Simulation summary

r²SCAN+rVV10 predicts that orthorhombic (NH4)2Cd3(SO4)3(OH)2·2H2O in Cmc21 has a volume of 10 Å³/atom. In the lab, it shows a volume of 9.87 Å³/atom (296 K, diffraction).
r²SCAN+rVV10 gives Y2O2IBr in P4mm a volume of 22 Å³/atom.
r2SCAN gives monoclinic NaGeTaO5 in C2/c an elastic constant (C44) of 39.5 GPa, an elastic constant (C55) of 96.5 GPa, an elastic constant (C66) of 49.2 GPa, an elastic constant (C15) of 23.8 GPa, an elastic constant (C25) of 20.2 GPa and an elastic constant (C35) of -31.2 GPa.
HSE06 gives tetragonal Fe4V2GeSi in P4/mmm a calculated band gap of 0.0 eV.
r2SCAN predicts that cubic BiPd2Sc in Fm-3m has a wavelength (dip in reflectance) of 460 nm and a reflectance (dip in reflectance) of 37 %.
r²SCAN+rVV10 gives orthorhombic TiRb2Se3 in Cmcm an electron density of states mass of 2.8 m_e, an effective density of conduction states at 300 K of 1.2e+20 per cm³, a distance to the next conduction band of 0.63 eV, a hole mass of 0.58 m_e, a hole density of states mass of 1.8 m_e and an effective density of valence states at 300 K of 6.2e+19 per cm³.
r²SCAN+rVV10 predicts that tetragonal Ga5CuTe8 in P-42m has a calculated band gap of 0.6 eV.
r2SCAN predicts that orthorhombic AgMgCa in Pnma has an elastic constant (C11) of 61.8 GPa, an elastic constant (C12) of 36.3 GPa, an elastic constant (C13) of 25.4 GPa, an elastic constant (C22) of 53.7 GPa, an elastic constant (C23) of 39.3 GPa and an elastic constant (C33) of 60.1 GPa.
r2SCAN predicts that tetragonal Cu2PdTi2 in P4/nmm has a wavelength (dip in reflectance) of 440 nm and a reflectance (dip in reflectance) of 42 %.
r²SCAN+rVV10 gives orthorhombic ZnBi2Cs2S5 in Pnma a field gradient Vzz (Zn) of -2.21 ×10²¹ V/m², a field gradient's asymmetry (Zn) of 0.79, a quadrupole coupling size (Zn) of 6.51 MHz and a highest NQR line (Zn) of 1.78 MHz.
r²SCAN+SOC predicts that monoclinic C17H14BFN2O2 in P21 has a valence spin splitting of 0.00 meV and a conduction spin splitting of 0.00 meV.
r²SCAN shifted to the HSE06 gap gives orthorhombic Ac2NaCsO4 in Cmcm a refractive index at long wavelengths of 1.87, an electronic permittivity of 3.51, a refractive index at 589 nm of 1.91, a birefringence at long wavelengths of 0.015, a birefringence at 589 nm of 0.016 and a Abbe number of 33.